{"formula": "Cr₂N₂TaW", "sg": "#99", "xc": "GGA-PBEsol", "remark": "doubtful", "density of states within about 0.2 eV of the Fermi energy [states/eV per atom]": 0.393}
{"formula": "Al₂BiLaO₆", "sg": "#121", "case": "+1.5% uniaxial strain along [100], other dimensions held", "xc": "r²SCAN", "remark": "doubtful", "reciprocal of the direction-averaged inverse hole effective mass [m₀]": 1.384}
{"formula": "Zn2HfSnO6", "sg": "R3", "xc": "MACE-MPA-0+D3(BJ) (machine-learned potential)", "G_VRH [GPa]": 78.55, "aggregate Young's modulus Y (VRH) [GPa]": 199.7, "elastic modulus C11 [GPa]": 277.1, "elastic modulus C12 [GPa]": 111.5, "elastic modulus C13 [GPa]": 85.22, "elastic modulus C33 [GPa]": 210.0}
{"formula": "barium orthotitanate (Ba₂TiO₄)", "sg": "#139", "experiment": "Ba2TiO4 (P21/c): volume 17.61 Å³/atom (diffraction)", "xc": "WC", "volume per atom [Å^3/atom]": 15.1}
{"formula": "CaMgFeH6", "sg": "F-43m", "case": "+0.75% biaxial strain in the (110) plane", "xc": "LDA", "calculated E_gap [eV]": 1.46}
{"formula": "Hf3Si3N8", "sg": "C2", "xc": "GGA-PBE", "calculated direct gap E_g,dir [eV]": 1.934}
{"formula": "ReS₄W", "case": "freestanding sheet, -1% uniaxial strain in its plane, at right angles to a shortest lattice vector", "xc": "LDA", "work function [eV]": 4.55}
{"formula": "ordered W₀.₅Mo₀.₅Te₂", "case": "freestanding sheet, +2% biaxial strain in its plane", "xc": "MS2", "remark": "doubtful", "density of states within about 0.2 eV of the Fermi energy [states/eV per atom]": 0.150}
{"formula": "HfO₆Zr₂", "sg": "#139", "xc": "r²SCAN", "lattice parameter a [Å]": 3.586, "c-axis lattice parameter [Å]": 15.22, "density [g cm⁻³]": 7.752, "mean distance to the closest neighbouring atom [Å]": 2.193, "shortest Zr–neighbor distance in the first coordination shell [Å]": 2.200, "longest Zr–neighbour distance in the first coordination sphere [Å]": 2.202}
{"formula": "C₆PbSi₅", "sg": "#156", "xc": "PET-OMat-S (machine-learned potential)", "remark": "without LO-TO splitting", "highest phonon wavenumber at q = 0 (without LO–TO splitting) [cm-1]": 918}
{"formula": "BaClMgP", "sg": "#129", "xc": "MACE-MPA-0 (machine-learned potential)", "elastic modulus C11 [GPa]": 52.87, "elastic modulus C12 [GPa]": 63.56, "elastic modulus C13 [GPa]": 25.07, "elastic modulus C33 [GPa]": 82.20, "elastic modulus C44 [GPa]": 9.34}
{"formula": "C₂VZr", "sg": "#123", "xc": "GGA-PBE", "basal-plane ρλ [10⁻¹⁶ Ω m²]": 12.75, "ρ_0 × λ (∥ c) [10⁻¹⁶ Ω m²]": 7.766}
{"formula": "zinc telluride (ZnTe)", "sg": "#186", "case": "+1% uniaxial strain along [0001]", "experiment": "unstrained ZnTe (F-43m): volume 28.22 Å³/atom (diffraction)", "xc": "GGA-PBEsol", "volume per atom [Å^3/atom]": 27.9}
{"formula": "CoNiSi₆Ti", "sg": "#156", "case": "-2% uniaxial strain along [1-100]", "xc": "AM05", "volume per atom [Å^3/atom]": 13.8}
{"formula": "S₄SnW", "sg": "#8", "xc": "PBE+D3(BJ)", "average distance from the Sn site to its 6 nearest neighbors [Å]": 2.669}
{"formula": "scandium aluminate (ScAlO₃)", "sg": "#160", "xc": "MACE-MPA-0 (machine-learned potential)", "remark": "without LO-TO splitting", "highest phonon wavenumber at q = 0 (without LO–TO splitting) [cm-1]": 754}
{"formula": "WMoS4", "case": "sheet, +0.75% uniaxial strain in its plane, at right angles to a shortest lattice vector", "xc": "GGA-PBEsol", "ionization energy [eV]": 5.84}
{"formula": "AgCuInPd", "sg": "#216", "xc": "r²SCAN+rVV10", "density of states within about 0.2 eV of the Fermi energy [states/eV per atom]": 0.313, "mean carrier speed at the Fermi energy [10⁵ m/s]": 11.69, "elastic modulus C11 [GPa]": 134.6, "elastic modulus C12 [GPa]": 136.7, "elastic modulus C44 [GPa]": 65.79}
{"formula": "B₅InN₆", "sg": "#155", "xc": "HSE06@PBE", "calculated E_gap [eV]": 4.54}
{"formula": "MgMnSeTe", "sg": "Pmm2", "xc": "LDA", "remark": "not the ground state", "wavenumber of the lowest-lying optical phonon at the Brillouin zone centre (negative if imaginary) [cm-1]": 52.07}
{"formula": "ordered Sc₀.₆In₀.₄N", "sg": "#12", "case": "+0.5% uniaxial strain along [001]", "xc": "GGA-PBEsol", "longest Sc–neighbour distance in the first coordination sphere [Å]": 2.297, "mean lateral strain ε_lat [%]": -0.099}
{"formula": "HfZrTi2Si8", "sg": "C222", "xc": "PET-OMat-S (machine-learned potential)", "volume per atom [Å^3/atom]": 15.4}
{"formula": "ordered Cd₀.₅Hg₀.₅Te", "sg": "#160", "case": "+3% uniaxial strain along [0001]", "xc": "Stillinger-Weber (force field)", "volume per atom [Å^3/atom]": 34.3}
{"formula": "LaGdB12", "sg": "Fm-3m", "case": "+2% uniaxial strain along [110], other dimensions held", "xc": "GGA-PBEsol", "mean distance to the closest neighbouring atom [Å]": 1.847, "shortest B–neighbor distance in the first coordination shell [Å]": 1.639, "longest B–neighbour distance in the first coordination sphere [Å]": 1.767}
{"formula": "Ge₅Sn", "sg": "#156", "xc": "GGA-PBEsol", "volume per atom [Å^3/atom]": 24.8}
{"formula": "SeSnTe", "case": "freestanding sheet", "xc": "SevenNet-l3i5 (machine-learned potential)", "remark": "without LO-TO splitting", "highest phonon wavenumber at q = 0 (without LO–TO splitting) [cm-1]": 188}
{"formula": "MoSSe", "case": "sheet, +2% biaxial strain in its plane", "xc": "GFN1-xTB (tight binding)", "calculated E_gap [eV]": 0.97}
{"formula": "AgCo₂Sn", "sg": "#25", "xc": "GGA-PBEsol", "density [g cm⁻³]": 10.03, "mean distance to the closest neighbouring atom [Å]": 2.641, "lattice parameter a [Å]": 4.351, "length of lattice vector b [Å]": 5.338, "c-axis lattice parameter [Å]": 4.908, "average distance from the Co site to its 12 nearest neighbors [Å]": 2.716}
{"formula": "C₂HfSi", "sg": "#160", "xc": "r²SCAN", "volume per atom [Å^3/atom]": 13.1}
{"formula": "InN₂Y", "sg": "#8", "case": "+3.6% biaxial strain in the (010) plane", "xc": "GGA-PBEsol", "volume per atom [Å^3/atom]": 14.1}
{"formula": "F₅FeTl₂", "sg": "#15", "xc": "r²SCAN", "net magnetic moment μ [μ_B/atom]": 0.00}
{"formula": "AgCdCu", "sg": "#74", "case": "-1% biaxial strain in the (010) plane", "xc": "GGA-PBEsol", "volume per atom [Å^3/atom]": 16.3}